Q: What does PBEsol+D3(BJ) give for an alpha-cristobalite germanium dioxide(100) slab (5.0 Å thick film) (remark: doubtful: it includes the strain energy of another functional's geometry)?
A: The surface energy is 0.6 J/m².

Q: What does PBE give for Si4GeC3 (P-43m, #215) (remark: doubtful)?
A: The density of states within about 0.4 eV of the Fermi level is 0.096 states/eV per atom.

Q: What does PBE give for Hf substituting for Nb (Hf(Nb)) (site 1 of 2) in BiNb2TaO10 (Amm2, #38) (1 out of 4)?
A: The lattice constant a is 7.359 Å, the lattice constant b is 7.341 Å, the lattice constant c is 9.754 Å, the mean distance from the doped site to its 5 nearest neighbours is 2.012 Å and the change in volume per atom is 3.998 %.

Task: estimate the PBEsol result for the (0001) surface of TiOF (R-3m) (17.3 Å film).
Answer: density of states within about 0.2 eV of the Fermi level 0.718 states/eV per atom, spin polarisation near the Fermi level 95.38 % and largest spin moment on one atom 0.937 μB

Task: estimate the rev-vdW-DF2 result for Na4H3F (Pm-3m, #221).
Answer: volume 13 Å³ per atom

In experiments on PbS0.5Se0.5 (alloy, Fm-3m), the band gap is 0.33 eV (300 K).
Task: estimate the PBEsol result for Pb2SSe (P4/nmm).
Answer: calculated band gap 0.2 eV

Experiment gives Al (phase not stated) a work function of 4.28 eV (electrode, literature value used for barrier calculation).
Task: estimate the revPBE+D3(BJ) result for the (10-10) surface of hcp Al (P63/mmc) (4.9 Å film).
Answer: work function 3.9 eV

Task: estimate the PBE result for the (11-20) surface of wurtzite CuCl (P63mc) (7.4 Å film) (remark: doubtful: it includes the strain energy of another functional's geometry).
Answer: surface energy 0.0 J/m²

Task: estimate the rev-vdW-DF2 result for an ordered In0.5Ga0.5S(100) slab (Pmn2_1, #31) (7.5 Å thick film).
Answer: ionization potential 5.9 eV

Task: estimate the HSE06@PBE result for a zirconium germanate(010) slab (Cmmm, #65) (13.4 Å thick film).
Answer: calculated band gap 3.1 eV

Task: estimate the r²SCAN result for In4Ga2As3P3 (P1).
Answer: mean electron effective mass 0.05 electron masses

Task: estimate the PBE result for a TiGeSi(100) slab (Fdd2, #43) (3.7 Å thick film) (remark: doubtful: it includes the strain energy of another functional's geometry).
Answer: surface energy 1.6 J/m²